r2SCAN meta-GGA gives orthorhombic AlLiS2 (#33) a high-frequency dielectric constant of 4.01.
r2SCAN meta-GGA predicts that orthorhombic InS (#58) has a largest principal effective mass of holes of 1.21 m₀, a splitting between the top two valence bands at the VBM of 0.85 eV, a smallest splitting between the lowest and next conduction bands near the conduction band minimum of 0.48 eV, a smallest separation ΔE_min to the next band for near-edge hole states of 0.51 eV, an energy separation between the CBM and the opposite-spin conduction band edge of 0.00 eV and an absolute VBM offset between spin channels of 0.00 eV.
r2SCAN meta-GGA gives Na7Pd2As (C2/m) a volume per atom of 27.0 Å3/atom.
r2SCAN+D4 predicts that FeOCl-type ClNZr has a static dielectric constant ε_0 of 16.0.
linear response in PBEsol gives tetragonal HfSiV (#129) an electron-phonon coupling strength of 0.23.
DFT (PBE) predicts that tetragonal Pt2Si2Sr (#139) has a formation energy from the elements of -0.85 eV/atom.
r2SCAN meta-GGA gives BIBO (B3BiO6) an electronic part of the relative permittivity at the r²SCAN level of 3.18. Measurements on B3BiO6 (C2) find an electronic permittivity of 2.9 (monoclinic, single crystal, along b, 300 K, polarized IR reflectivity).
r2SCAN meta-GGA gives cubic F3Sn (#225) a computed Kane energy parameter of the lowest vertical band-to-band transition of 3.82 eV.
r2SCAN meta-GGA gives monoclinic FO2RbSe (#7) a formation energy ΔE_cp relative to the most competing phases of 7 meV/atom and an energy of cohesion of 3.61 eV/atom.
r2SCAN meta-GGA predicts that TaWSe (P4/nmm) has a magnetization M of 0.00 μ_B/atom.
r2SCAN meta-GGA predicts that orthorhombic Ag10Br3Te4 (#63) has a ρ_calc of 7.19 g/cm^3, a formation energy ΔE_cp relative to the most competing phases of -3 meV/atom and an energy of cohesion of 2.69 eV/atom.
r2SCAN meta-GGA gives monoclinic Nb2O6Sr (#4) a magnetization M of 0.00 μ_B/atom.
r2SCAN with the coupling to phonons gives hexagonal BaSn3 (#194) a γ (r2SCAN) of 6.40 mJ/(mol K²).
r2SCAN+rVV10 predicts that orthorhombic LiMgSb (#62) has a static dielectric constant ε_0 of 22.3.
AMSET without the carriers' screening of phonons (r2SCAN's bands fitted to HSE06's, with spin-orbit coupling) gives tetragonal N2Sr2Zn (#139) (temperature: 300, bands: hse06, carriers: holes, doping: 19) a relative contribution of polar optical phonons to hole scattering in the pure crystal at 300 K of 95 %, a polar optical phonon scattering rate of holes in the pure crystal at 300 K of 100.7 per ps, an AMSET electrical conductivity at 300 K for a hole concentration of 10¹⁹ cm⁻³ of 18 S/cm and a Seebeck coefficient calculated with AMSET at 300 K and a hole concentration of 10¹⁹ cm⁻³ of 352 uV/K.
a learned potential, which relaxed it where DFT didn't gives tetragonal Be3Pd (#139) a V (MLIP-relaxed) of 9.70 Å3/atom, a MLFF formation energy at the MLFF-optimized geometry of -0.329 eV/atom and an energy above hull after MLIP-only relaxation of 71 meV/atom.
HSE06 hybrid DFT predicts that tetragonal AgGaTe2 (#115) has a computed minimum vertical gap between the valence and conduction bands of 0.51 eV and a ρ_calc of 5.82 g/cm^3. When AgGaTe2 (chalcopyrite, I-42d) is measured, the band gap is 1.32 eV (direct) and the density is 6.08 g/cm³ (298 K).
HSE06+D3 gives cubic BrIn (#198) a computed electronic band gap of 2.43 eV. As measured, BrIn (Cmcm) has a band gap of 2.13 eV (an indirect exciton gap, at 2 K, by wavelength-modulated absorption, on a single crystal).
r2SCAN meta-GGA predicts that tetragonal IK2N3 (#127) has a static dielectric constant ε_0 of 6.3.
r2SCAN meta-GGA predicts that orthorhombic-II HfO2 has an electronic part of the relative permittivity at the r²SCAN level of 5.32. In experiments on HfO2 (phase not stated), the electronic permittivity is 4 (refractive index squared).
GW (G₀W₀@r2SCAN) gives rhombohedral ISbTe (#160) (start: r²SCAN) a computed electronic band gap of 1.27 eV. Experimentally, ISbTe (phase not stated) has an optical gap of 1.28 eV (in the basal plane, E perpendicular to c).
r2SCAN meta-GGA predicts that hexagonal AgMgPd (#194) has a ρ_calc of 8.03 g/cm^3, an energy of cohesion of 3.29 eV/atom and a DOS at the Fermi level of 0.308 per eV per atom.
r2SCAN, quasi-harmonic to first order gives trigonal Li2N2Zr (#164) an average linear CTE at 300 K (r2SCAN) of 12.1 ppm/°C, a mean linear CTE (300–1000 K, r2SCAN) of 14.7 ppm/°C, an average Grüneisen parameter at 300 K (r2SCAN) of 1.62, an α_V B_T (300 K, r²SCAN) of 4.71 MPa/K, a coefficient of thermal expansion α_a in the a direction at 300 K calculated with r2SCAN of 10.6 ppm/°C and an axial thermal expansivity along b at T = 300 K from r²SCAN of 10.6 ppm/°C.
r2SCAN meta-GGA gives roquesite (CuInS2) a volume per atom of 21.2 Å3/atom. Experiment gives it a volume of 21.20 Å³/atom (diffraction).
r2SCAN, from the optical spectrum gives Ti2GeC MAX phase (P63/mmc) a plasma frequency of the conduction electrons of 4.68 eV.
r2SCAN meta-GGA gives tetragonal H4PtTh2 (#140) a volume per atom of 12.8 Å3/atom.
r2SCAN+rVV10 gives trigonal Br3Mn (#144) a largest atom-resolved magnetic moment of 3.79 μ_B, a μ_0M_s of 0.44 T and an E(lowest non-FM order) − E(FM) of 24 meV per magnetic atom.
r2SCAN meta-GGA gives orthorhombic InSn4 (#65) a formation energy from the elements of 0.10 eV/atom.
r2SCAN+rVV10 gives rhombohedral Br3GeK (#161) a lowest optical phonon frequency at Γ of 35 cm-1, a highest zone-centre phonon wavenumber with the longitudinal-optical (LO) correction of 214 cm-1 and an average frequency ω_avg of the polar lattice vibrations of 69 cm-1.
r2SCAN meta-GGA predicts that triclinic LiNa3O5W (#2) has a static dielectric constant ε_0 of 10.6.
r2SCAN+rVV10 gives trigonal Ag2CaP2Sr (#164) a largest principal effective mass of holes of 0.835 m₀, a splitting between the top two valence bands at the VBM of 0.00 eV and a limited electron density-of-states effective mass of 2.53 m₀.
DFT (PBE) predicts that WMoB2 (Amm2) has a ρ_calc of 11.98 g/cm^3, a formation energy ΔE_cp relative to the most competing phases of 5 meV/atom, an energy of cohesion of 7.24 eV/atom and a DOS at the Fermi level of 0.44 per eV per atom.